Q: What does PET-OMAD-S (machine-learned potential) give for scheelite-type BaMoO4 (I41/a)?
A: The volume is 16.5 Å³/atom.
Experimentally, BaMoO4 (I41/a) has a volume of 16.67 Å³/atom (298 K, diffraction).

Task: estimate the DFT (r2SCAN) result for InAl<sub>3</sub>P<sub>3</sub>N (No. 156).
Answer: density 3.311 g cm⁻³, mean distance to the closest neighbouring atom 2.217 Å, lattice parameter along the a axis 3.761 Å, c 12.39 Å and ⟨d<sub>NN</sub>⟩ (N site, 4-fold coordination) 2.129 Å

Task: estimate the SCAN result for C11b Cr<sub>2</sub>Al (-1% uniaxial strain along [100]).
Answer: volume 12.1 Å³/atom

Task: estimate the hybrid DFT (HSE06) result for Ba<sub>2</sub>Ca<sub>2</sub>SiGeTe<sub>8</sub> (No. 6).
Answer: formation energy -1.11 eV/atom

Task: estimate the r2SCAN+D3(BJ)-ATM result for YAgTe<sub>2</sub> (No. 164).
Answer: direction-averaged hole mass m<sub>h</sub> (harmonic mean) 0.251 m_e

Q: What does PET-OMat-S (machine-learned potential) give for Hf<sub>4</sub>CN<sub>3</sub> (No. 139)?
A: The volume is 11.9 Å³/atom.

Q: What does DFT (r2SCAN) give for YZn2AlSi (Imm2)?
A: The density is 5.203 g cm⁻³, the mean distance to the closest neighbouring atom is 2.545 Å, the lattice parameter along the a axis is 4.046 Å, the b is 4.058 Å, the c is 10.68 Å and the ⟨d<sub>NN</sub>⟩ (Y site, 16-fold coordination) is 3.224 Å.

Q: What does DFT-PBEsol give for Pt<sub>3</sub>AuInSn (No. 156)?
A: The product of resistivity and electron mean free path along the c direction is 12.38 10⁻¹⁶ Ω m².

Q: What does DFT (LDA) give for Cd4SSe2Te (P3m1)?
A: The formation energy is -0.51 eV/atom.

Q: What does PBE0 give for Pb3SeTe2 (P-3m1)?
A: The calculated minimum direct band gap is 1.604 eV.

Task: estimate the hybrid DFT (HSE06) result for GeHgSe<sub>2</sub> (No. 160) (on the lattice of SnHgSe2).
Answer: calculated energy band gap 0.68 eV

Q: What does DFT (r2SCAN) give for CsRb<sub>3</sub>O<sub>4</sub> (No. 5)?
A: The ε<sub>s</sub> is 6.8.